ordered Sn₀.₅Ge₀.₅O₂ [Cmmm] ((001) in-plane biaxial strain of +2%) was studied in rigid-ion Morse (force field), where its volume equals 11 Å³ per atom.

Within LDA, SnPtS₄ [P2/m] ((001) in-plane biaxial strain of -2.25%) is found to have an energy relative to the unstrained cell of 7.674 meV/atom and a mean in-plane stress, positive in tension of -2.939 GPa.

HfReS₂Te₂ [Imm2] ((001) in-plane biaxial strain of -2%) was studied in PBE, where its volume equals 25 Å³ per atom.

Within LDA, Au [Fm-3m] is found to have an elastic constant C44 of 47.64 GPa, a Poisson's ratio (Hill average) of 0.427, a longitudinal speed of sound in a polycrystal of 3.317 km/s, a transverse speed of sound in a polycrystal of 1.186 km/s and an elastic Debye temperature of 156.7 K. As measured, Au (Fm-3m) has a C44 of 45.4 GPa (single crystal, 0 K), a Poisson's ratio of 0.44 (293 K), a longitudinal speed of sound of 3.24 km/s (polycrystal, 295 K), a transverse speed of sound of 1200 m/s, or 1.2 km/s (293 K, hard-drawn) and a Debye temperature of 170 K (3-layer polytype, calorimetric, Debye curve fitted where Cm = half of 3R).

Within EAM (force field), Fe₂PdNi [Pmm2] (remark: without LO-TO splitting) is found to have a highest zone-center phonon frequency of 253 cm⁻¹.

NbTi₃C₄ [Pmmm] ((001) in-plane biaxial strain of -1.2%) was studied in PET-OMAD-S (machine-learned potential), where its volume equals 10 Å³ per atom.

Fe₂PtPd [I4/mmm] was studied in r2SCAN+rVV10, where its density of states within about 0.2 eV of the Fermi level equals 0.601 states/eV per atom, its mean Fermi velocity equals 4.677 10⁵ m/s, its spin polarisation near the Fermi level equals -57.84 % and its largest spin moment on one atom equals 3.252 μB.

Within GW (G0W0@LDA), wurtzite AlAs [P6₃mc] is found to have a calculated smallest direct gap of 2.279 eV. Experiment gives AlAs (zincblende, F-43m) a smallest direct gap of 3.03 eV (300 K, excitonic gap, high impurity content, photoluminescence).